Calculated properties

Formula; Symmetry; Case; Method; Remark; Result; measured
rhombohedral CdMgTe₄Zn₂; R3m; -; r2SCAN-L; -; volume per atom 32 Å^3/atom; -
monoclinic NOTa; C2/m; (100) plane strained biaxially by +2.4%, remaining dimensions unchanged; GGA-PBEsol; -; static relative permittivity 52; -
orthorhombic Co₆TaV; Cmmm; -; GGA-PBEsol; without LO-TO splitting; highest optical phonon frequency at Γ 274 1/cm; -
B3 BeS; -; 4.5 GPa; AFQMC; -; bulk modulus K 118 GPa; BeS (F-43m) at ambient pressure: bulk modulus 105 GPa
CuAu-ordered GaAlN2; P-4m2; at 7.5 GPa; HSE06 hybrid DFT; -; calculated VBM–CBM gap 4.5 eV; -
Ga2NP; R3m; +3% biaxial strain in the (0001) plane; HISS; -; volume per atom 16 Å^3/atom; -
triclinic CsRbSSb₂Te₃; P1; -; r2SCAN meta-GGA; -; volume per atom 43 Å^3/atom; -
trigonal CoCuNiSn₂; P3m1; (11-20) biaxial strain, ε = +1%; HISS; -; calculated VBM–CBM gap 0.0 eV; -
rhombohedral CaMgS₂; R-3m; -; HSE06 hybrid DFT; -; calculated VBM–CBM gap 3.8 eV; -
L21 Co₂FeGa; -; +1.5% axial strain along [111] at fixed cross-section; r2SCAN meta-GGA; -; minimum optical phonon frequency ω_min at the Γ point (imaginary modes negative) 212.4 1/cm; -
trigonal BFS; P3m1; -; PET-MAD-S 1.6+D3(BJ) (machine-learned potential); -; "lattice thermal conductivity (κ_xx + κ_yy + κ_zz)/3 at 300 K 21.22 W/mK; 300 K lattice thermal conductivity (LTC) transverse to the c axis 30.77 W/mK; c-axis lattice thermal conductivity at 300 K 2.113 W/mK; orientation-averaged phonon thermal conductivity at 300 K for isotopically pure material 21.63 W/mK"; -
Sr2CoO2Cl2; I4/mmm; -; GGA-PBEsol; -; minimum optical phonon frequency ω_min at the Γ point (imaginary modes negative) -53.32 1/cm; -
Cr3Si-type Nb₃Rh; -; (001) biaxial strain, ε = -0.75%; PET-MAD-S 1.6 (machine-learned potential); -; volume per atom 17 Å^3/atom; unstrained Nb3Rh (Pm-3n): volume 16.73 Å³/atom (diffraction)
NaGeAs; P63mc; -; revTPSS; -; volume per atom 24 Å^3/atom; -
monoclinic As₂CaO₆; C2/m; -; DFT-LDA; -; formation energy from the elements -1.8 eV/atom; -
LaScN2; Cmmm; -; GGA-PBEsol; -; formation energy from the elements -1.5 eV/atom; -
orthorhombic AgCl₃Na₂; Immm; (001) biaxial strain, ε = -2%; r2SCAN meta-GGA; -; "elastic strain energy 2.965 meV atom⁻¹; average of the two in-plane principal stresses (tension taken as positive) -1.106 GPa"; -
monoclinic AgCuN₂O₂Pb₂; Pm; -; GGA-PBEsol; -; DOS near E_F (about ±0.2 eV) 0.199 states/eV per atom; -
trigonal Hg₅MgS₃Se₃; P3m1; -; DFT-LDA; -; calculated VBM–CBM gap 0.0 eV; -
tetragonal AcCuOTe; P4/nmm; -; r2SCAN+D3(BJ)-ATM; -; volume per atom 22 Å^3/atom; -
orthorhombic AuOSeY; Cmme; -; GGA-PBEsol; -; "G_VRH 39.49 GPa; Young's modulus E in the Hill approximation 103.7 GPa; isotropic Poisson ratio (VRH) 0.312; polycrystalline P-wave velocity 4.085 km/s; transverse elastic wave velocity in the polycrystal 2.133 km/s"; -
rhombohedral CdO; R3m; -; GGA-PBEsol; -; energy relative to zinc blende -7.12 meV atom⁻¹; -
tetragonal Al₂HgTe₄; P-42m; -; r2SCAN meta-GGA; -; calculated VBM–CBM gap 1.1 eV; -
RhCuAl2; Pmmm; on the lattice of AgCuAl2; PBEsol+DMFT; -; "largest screened d-shell local moment in the paramagnetic phase 0.045 μB; largest instantaneous d-shell magnetic moment 1.126 μB; quasiparticle mass enhancement 1/Z 1.038"; -
orthorhombic Ca₂PbSb₂; Immm; -; r2SCAN+SOC; -; formation energy from the elements -0.8 eV/atom; -
Ti3NbNi2; Fmm2; -; GGA-PBEsol; -; bulk modulus K 167 GPa; -
purple plague (AuAl2); Fm-3m; -1.5% biaxial strain in the (111) plane; HSEsol+SOC; without LO-TO splitting; highest optical phonon frequency at Γ 281 1/cm; -
wurtzite InN; -; -; PBE0; -; calculated VBM–CBM gap 1.3 eV; band gap 0.69 eV
NbRh2Al3; P4/mmm; +1% biaxial strain in the (001) plane; r2SCAN meta-GGA; -; volume per atom 14 Å^3/atom; -
tetragonal InSnZn; P4/nmm; at the lattice parameters of ZnInGa; HSE06 hybrid DFT; -; minimum optical phonon frequency ω_min at the Γ point (imaginary modes negative) -50.44 1/cm; -
monoclinic AgCuLa₂Pt₄Zn₄; P2/m; -; DFT-LDA; doubtful: it includes the strain energy of another functional's geometry; mixing energy relative to LaAgPt₂Zn₂ and LaCuPt₂Zn₂ in the Cccm structure 0.648 meV atom⁻¹; -
tetragonal BCaN₃Sr₂; P4/mmm; -; MACE-MPA-0 (machine-learned potential); -; minimum optical phonon frequency ω_min at the Γ point (imaginary modes negative) -29.87 1/cm; -